With HSE06 hybrid DFT, we obtain for the rubidium phosphide Rb2P3 [Fmmm] a calculated band gap Eg of 1.36 eV.
Calculations on Ba12Ga3AlTe2O24 [Amm2] with HSE06 hybrid DFT yield a calculated band gap Eg of 3.92 eV.
With r2SCAN meta-GGA, we obtain for CdSc4Hf(AsO4)6 [Imm2] a cell volume per atom of 11.8 Å³/atom.
With r2SCAN meta-GGA, we obtain for the beryllium scandium nitride Be9Sc2N8 [P6_3/mmc] a formation energy per atom of -1.34 eV per atom.
Calculations on the (102) surface of AgZn2GaTe4 [I-42m] with the study of adsorption in HSE06 (starting from r2SCAN+rVV10's structures) yield a HSE06 adsorption energy of O of 1.82 eV, a HSE06 adsorption energy of S of 0.63 eV and a HSE06 adsorption energy of O relative to that of S of 1.19 eV.
With r2SCAN meta-GGA, we obtain for the (101) facet of Na8Al6HSi6O26F [P1] a specific surface energy of 1.13 J/m2.
With r2SCAN meta-GGA, we obtain for the lithium rhodium hydride Li4RhH5 [I4/m] a cell volume per atom of 7.9 Å³/atom. Measurements on Li4RhH5 (Cmcm) find a volume of 7.78 Å³/atom (diffraction).
Calculations on Na6WO4(O2)2 [P2_1/m] with r2SCAN meta-GGA yield a calculated band gap Eg of 2.23 eV.
Calculations on O vacancy in Ba5Si4O8Cl10 [P-3m1] with the study of a defect (r2SCAN+rVV10, against HSE06's band edges) yield a defect formation energy for a midgap Fermi level, minimized over the allowed atomic chemical potentials of 1.07 eV.
With r2SCAN meta-GGA, we obtain for the sodium nickel vanadium oxide NaNiVO4 [P4_122] a K0 of 134 GPa.
Calculations on intermetallic Nb2W3Ir [P4/mmm] with r2SCAN meta-GGA yield a K0 of 275 GPa.
With r2SCAN+U, we obtain for the Cu(i) defect in vanadium tungsten molybdenum oxide V4WMo3O22 [Cc] a change in cell volume induced by one extra copper atom of 17.6 Å^3 and a M_tot(host cell + one Cu atom) − M_tot(host cell) of 1.8 Bohr magnetons.
With r2SCAN meta-GGA, we obtain for KSrCaNF2 [P2_1/m] a formation energy per atom of -2.41 eV per atom.
With r2SCAN meta-GGA, we obtain for intermetallic YZrNi2 [Amm2] a K0 of 103 GPa.
Calculations on Ba2PdS2F2 [Cmcm] with r2SCAN+rVV10 yield a K0 of 42 GPa.
Calculations on Ta4C2As [P6_3/mmc] with DFT (PBEsol) yield a cell volume per atom of 13.8 Å³/atom.
With r2SCAN meta-GGA, we obtain for intermetallic Ti15Ga5Sn4 [Cmcm] (remark: the magnetic order is undecided) a largest local moment of 0.58 Bohr magnetons, a μ0M of 0.00 T, an unsigned degree of spin polarisation at EF of 0.00 % and an energy by which FM order is favored over the best competing order of -4 meV per magnetic atom.
With r2SCAN+U+rVV10, we obtain for NaNi2AlO6 [Pnma] a K0 of 176 GPa.
With r2SCAN, by a search for non-collinear orders, we obtain for intermetallic Ta4Co3Au2 [I4/mmm] a M_tot (noncollinear) of 5.67 μB per formula unit.
With r2SCAN meta-GGA, we obtain for Al2CTe [I-42d] a G of 60 GPa and an elastic modulus (E) of 148 GPa.
Calculations on Na2Ca(O2)2 [I-42d] with r2SCAN meta-GGA yield a G of 31 GPa and an elastic modulus (E) of 80 GPa.
With r2SCAN meta-GGA, we obtain for Gd6O(CO3)6(OH)4 [P3] (remark: the magnetic order is undecided) a largest local moment of 6.89 Bohr magnetons and a μ0M of 0.40 T.
Calculations on the platinum tin germanide Pt3Sn5Ge [I-4m2] with r2SCAN meta-GGA yield a formation energy per atom of -0.39 eV per atom.
Calculations on the Ag(i) defect in yttrium hafnium fluoride YHfF7 [P2_1] with r2SCAN meta-GGA yield a M_tot(host cell + one Ag atom) − M_tot(host cell) of 1 Bohr magnetons.